Calculated properties

In3CoLu2 [P6_3/mmc, no. 194], ferromagnetically ordered by DFT (PBEsol) -> V/N 20.6 Å³/atom
Sc2CoIrO6 [C2/m] by SevenNet-l3i5 (machine-learned potential) (remark: doubtful: it relaxed to a cell whose proportions differ from the given one's by over 8%) -> V/N 11.5 Å³/atom
alpha-GeS by rev-vdW-DF2 -> lattice parameter a 10.60 Å, b-axis lattice constant 3.685 Å, unit-cell edge length c 4.282 Å, theoretical density 4.156 g cm⁻³, average nearest-neighbour interatomic distance 2.458 Å, minimum distance from Ge to any other atom 2.458 Å [experiment: a = 10.44, b = 3.65, c = 4.3 Å (diffraction, on the paper's own axes), density 4.24 g/cm³ (single crystal, 298 K)]
antiperovskite PdFe3N by DFT (PBEsol) -> calculated energy gap 0.00 eV
Co3IrSi4 [R3] by SevenNet-l3i5 (machine-learned potential) -> enthalpy of formation -0.61 eV atom⁻¹
Cu2SeTe [P-6m2], +1.6% uniaxial strain along [0001] by DFT (r2SCAN) -> V/N 18.8 Å³/atom
C15 Ir2Y by MACE-MPA-0 (machine-learned potential) (remark: without LO-TO splitting) -> highest phonon wavenumber at q = 0 (without LO–TO splitting) 219 1/cm
Pb4S3Se [R-3m, no. 166], uniaxial strain ∥ [0001]: -1.6% by PET-MAD-S 1.6 (machine-learned potential) -> V/N 27.3 Å³/atom
W5Ge3 [I4/mcm] by DFT (r2SCAN) -> mean density of states in a window of roughly ±0.4 eV centred on EF 0.552 states/eV per atom
GaIn3P4 [P-43m, no. 215] by PET-OMat-S (machine-learned potential) -> calculated Vickers hardness (empirical relation) 5.081 GPa, isotropic aggregate VP 4.898 km/s, vt (polycrystal) 2.743 km/s, Debye temperature from elastic constants 311.0 K
NbTaRb2O6 [P4/mmm, no. 123], +3.6% [110]/[001] shear strain by DFT (PBE) -> average nearest-neighbour interatomic distance 2.195 Å, shortest Rb–neighbor distance in the first coordination shell 2.835 Å, maximum distance from Rb to its first-shell neighbors 2.920 Å
Nb3TaAs2P2 [Pmm2, no. 25] by DFT (PBE) -> V/N 16.9 Å³/atom
Ni [Fm-3m, no. 225], ferromagnetically ordered by DFT (r2SCAN) -> V/N 10.5 Å³/atom [experiment: Ni (Fm-3m): volume 10.94 Å³/atom (293 K, diffraction)]
LiC [Immm, no. 71], -1% equibiaxial strain in (001) by MACE-MPA-0 (machine-learned potential) -> V/N 11.5 Å³/atom [experiment: unstrained LiC (Immm): volume 11.99 Å³/atom (diffraction)]
Ni4Pt3RuSi8 [Pm, no. 6] by DFT (PBEsol) -> enthalpy of formation -0.65 eV atom⁻¹
SnHfMg4O8 [C2/m, no. 12] by r²SCAN+rVV10 (remark: doubtful) -> reciprocal of the direction-averaged inverse hole effective mass 2.116 m₀
δ′-NbN [P6_3/mmc, no. 194] by DFT (PBE) -> mean density of states in a window of roughly ±0.2 eV centred on EF 0.205 states/eV per atom, average Fermi velocity 4.462 10⁵ m/s, relative energy E_rel vs. the WC-type polymorph 22.67 meV per atom
PbCs2O3 [Cmcm, no. 63] by DFT (PBEsol) -> enthalpy of formation -1.28 eV atom⁻¹
MoAsF [R3m], +2.25% uniaxial strain along [1-100], other dimensions held by rVV10 -> E(ε) − E(0) 4.202 meV per atom, longitudinal stress in uniaxial tension (+) or compression (−) 3.750 GPa
NbTaCN [P-6, no. 174] by DFT (PBE) -> enthalpy of formation -0.71 eV atom⁻¹
L12 Pd3Sc by DFT (PBEsol) -> mean density of states in a window of roughly ±0.2 eV centred on EF 0.727 states/eV per atom, average Fermi velocity 3.529 10⁵ m/s, G_Hill 71.34 GPa, Young's modulus (Voigt–Reuss–Hill average) 187.6 GPa, elastic stiffness constant C11 229.2 GPa, elastic stiffness constant C12 138.6 GPa
TiAs [F-43m, no. 216] by DFT (LDA) -> enthalpy of formation -0.26 eV atom⁻¹ [experiment: TiAs (P63/mmc): formation enthalpy -35.8 kcal/mol (298 K)]
Al3Ta2Sc2 [P6/mmm, no. 191] by PET-OMat-S (machine-learned potential) -> elastic stiffness constant C44 69.75 GPa
HfV2Si [Fm-3m, no. 225] by r²SCAN+rVV10 (remark: doubtful) -> mean density of states in a window of roughly ±0.2 eV centred on EF 0.855 states/eV per atom, average Fermi velocity 2.005 10⁵ m/s
MoNaSO [R3m, no. 160] by DFT (PBEsol) (remark: without LO-TO splitting) -> highest phonon wavenumber at q = 0 (without LO–TO splitting) 510 1/cm
AlZn [Pmma] by DFT (PBE) -> V/N 16.2 Å³/atom
Al3PAs2 [Imm2, no. 44] by DFT (PBEsol) -> V/N 22.1 Å³/atom
RbBiO3 [Pm-3m], -2.4% uniaxial strain along [110] by PET-OMat-S (machine-learned potential) -> E(ε) − E(0) 4.164 meV per atom, longitudinal stress in uniaxial tension (+) or compression (−) -3.454 GPa
BeCdZn6S8 [P-42m] by DFT (PBE) -> B0 70 GPa
Al4CuNiIr2 [Cmmm, no. 65], uniaxial strain ∥ [010]: -1.2% by DFT (PBEsol) -> mean density of states in a window of roughly ±0.2 eV centred on EF 0.295 states/eV per atom, E(ε) − E(0) 0.780 meV per atom, longitudinal stress in uniaxial tension (+) or compression (−) -1.585 GPa
ferroelectric LiNbO3 [R3c], +0.8% uniaxial strain along [0001] by PET-OMat-S+D3(BJ) (machine-learned potential) -> V/N 10.8 Å³/atom [experiment: unstrained LiNbO3 (R3c): volume 10.62 Å³/atom (300 K, diffraction)]
AsSb3 [Cm], +1% biaxial strain in the (100) plane by rVV10 (remark: doubtful) -> mean density of states in a window of roughly ±0.2 eV centred on EF 0.063 states/eV per atom